DFT results

Calculations on hexagonal AgSrAs (P6₃/mmc) (uniaxial strain ε = -2.4% along [1-100]) with LDA (remark: without LO-TO splitting) yield a highest phonon wavenumber at q = 0 (without LO–TO splitting) of 204 1/cm.

Calculations on ceria (CeO2) (Fm-3m) with LDA (remark: without LO-TO splitting) yield a highest phonon wavenumber at q = 0 (without LO–TO splitting) of 446 1/cm. When it is measured, the highest zone-centre phonon is 464 cm⁻¹ (cubic fluorite, ceramic, 300 K, Raman scattering).